Calculated properties

- TiIrRh [P2/m], (1,1) superlattice: vdW-DF2 N(E) within ~0.4 eV of EF 0.716 states/eV per atom
- chromium monoboride [Cmcm]: DFT-r2SCAN average volume per atom 8.2 A^3/atom; vs experiment: volume 8.50 Å³/atom (diffraction)
- Cs2HfF4Br2 [C2/m]: WC (remark: doubtful: it includes the strain energy of another functional's geometry) E_f -3.07 eV per atom
- SrCaPd4Al2 [P21/m], 2 + 2 superlattice: MACE-MPA-0 (machine-learned potential) G_VRH 19.82 GPa, Young's modulus E in the Hill approximation 51.93 GPa, VRH Poisson's ratio 0.310, polycrystalline P-wave velocity 3.512 km s⁻¹, aggregate shear-wave velocity VS 1.843 km s⁻¹, ΘD (elastic) 220.4 K
- NbWB4 [R3m], (1,1) superlattice: DFT (LDA) N(E) within ~0.4 eV of EF 0.244 states/eV per atom
- BaPtSnGe2 [I4mm]: DFT-HSE06 computed electronic band gap 0.00 eV
- InSb2Se, sheet, two layers, turned 180°, Sb over Se: r²SCAN+D4 (remark: doubtful) work function Φ 5.33 eV
- Na2Sr2ZnHgBi2 [P-4m2], (1,1) superlattice: DFT-PBEsol computed electronic band gap 0.15 eV
- MoWAl10 [P312], (1,1) superlattice: BLYP N(E) within ~0.4 eV of EF 0.203 states/eV per atom
- BaSrZn2Si2 [P4mm]: DFT-PBEsol reflectivity at 589 nm 56.52 %, RI at 589 nm 4.434, optical constant k at λ = 589 nm 3.357, RI at 193 nm 0.751, optical constant k at λ = 193 nm 1.874
- Cu2AlGaTe4 [Pc], (2,2) superlattice: DFT-r2SCAN average volume per atom 27.4 A^3/atom
- Ta2MoFe [P4/mmm]: TM N(E) within ~0.4 eV of EF 0.687 states/eV per atom, spin polarisation in the vicinity of the Fermi level 19.10 %, largest atomic spin magnetic moment 0.938 μ_B